Simulation summary

[PBE] CsCuF2 [R-3m, #166]: formation energy = -1.55 eV/atom
[PBE0] WMoS4 [P-6m2, #187], -2% uniaxial strain along [11-20]: theoretical band gap = 2.04 eV [measured: unstrained WMoS4 (alloy, P63/mmc): band gap = 1.4 eV (photoluminescence at ambient conditions)]
[PBE+D3(BJ)] NbSnS3Se [P3m1, #156]: density of states within about 0.2 eV of the Fermi level = 0.427 states/eV per atom
[rigid-ion Morse (force field)] rutile tin(IV) oxide [P42/mnm, #136], -1.5% uniaxial strain along [001]: volume = 11.9 Å³/atom [measured: unstrained SnO2 (P42/mnm): volume = 11.92 Å³/atom (diffraction)]
[PW91] Li2In [Cmcm]: elastic Debye temperature = 279.1 K
[HSE06@PBE] BaSr2Sn3O9 [P4/mmm], +2.4% uniaxial strain along [110], other dimensions held: theoretical band gap = 2.54 eV
[MACE-MPA-0 (machine-learned potential)] CdZn3Se4 [P-43m], -0.8% biaxial strain in the (001) plane: energy relative to the unstrained cell = 0.548 meV/atom, mean in-plane stress, positive in tension = -0.442 GPa
[AM05] tungsten triselenide (WSe3) [Pm-3m, #221]: bulk modulus = 83 GPa
[PBEsol] Ga3AlAs3Sb [Amm2, #38]: theoretical band gap = 0.23 eV
[PBEsol] GeSiO4 [C2, #5], +1.5% biaxial strain in the (001) plane, other dimensions held: energy relative to the unstrained cell = 1.003 meV/atom, mean in-plane stress, positive in tension = 0.902 GPa
[PBEsol] Ba2SrHf3O9 [Cmmm]: formation energy = -3.50 eV/atom
[HSE06] Be2Cd2HgSe5 [P3m1, #156]: theoretical band gap = 0.91 eV
[PBE] BN, sheet: electron affinity = 1.13 eV
[PBE] Sc2GaAl3N6 [Cm, #8], +2% biaxial strain in the (100) plane: electron effective mass = 0.32 m_e
[PBE+D3(BJ)] NbW3S5Se3 [Pm, #6], +1.5% biaxial strain in the (001) plane: longest distance from Nb to its first shell of neighbours = 2.568 Å, strain normal to the (001) plane = -0.507 %
[HSE06] Al2PAs [P-4m2] (remark: doubtful: it includes the strain energy of another functional's geometry): energy relative to the R3m order = -1.527 meV/atom